Compound; Symmetry; Case; Functional; Remark; Atomic volume [A^3/atom]; measured
tetragonal Bi₂O₂BrI; P4mm; -; PET-OMat-S+D3(BJ) (machine-learned potential); -; 22.6; -
tetragonal GaAl₂P₂Sb; I4̄m2; -; PET-OMat-S (machine-learned potential); -; 23.7; -
FrLuSe2; R-3m; +1.6% biaxial strain in the (10-10) plane; PET-MAD-S 1.6 (machine-learned potential); -; 33.4; -
hexagonal SrAuAs; P6₃/mmc; -; AM05; -; 24.2; -
tetragonal Lu₂PdAg; P4/mmm; +0.5% uniaxial deformation along [110]; DFT (PBEsol); -; 20.5; -
TaRu5; P4/mmm; -; rMS-RPBEl; -; 14.3; -
orthorhombic Ru₃WO₈; Immm; -; hybrid DFT (HSE06); -; 10.6; -
GeSi2; Imma; at 6 GPa; Tersoff (force field); -; 19.7; -
tetragonal Sc₂TiAlO; P4/mmm; -; SevenNet-0 (machine-learned potential); doubtful: it relaxed to a cell whose proportions differ from the given one's by over 8%; 16.0; -
tetragonal ScZrZn₂; P4/mmm; -; hybrid DFT (HSE06); -; 18.6; -
tetragonal Hf₂PdSb₃; P4̄m2; -; rev-vdW-DF2; -; 22.0; -
Y4PNS2; P2/m; -; hybrid DFT (HSE06); -; 19.8; -
cubic Rb₃SeO₄F; P4̄3m; -; DFT (PBEsol); -; 21.1; -
tetragonal Li₂AlBS₄; I4̄; -; WC; -; 17.4; -
Ca2PdH4; I4/mmm; -; hybrid DFT (HSE06); -; 12.6; -
wurtzite beryllia; -; -; PET-OMAD-S (machine-learned potential); -; 6.9; volume = 6.90 Å³/atom (diffraction)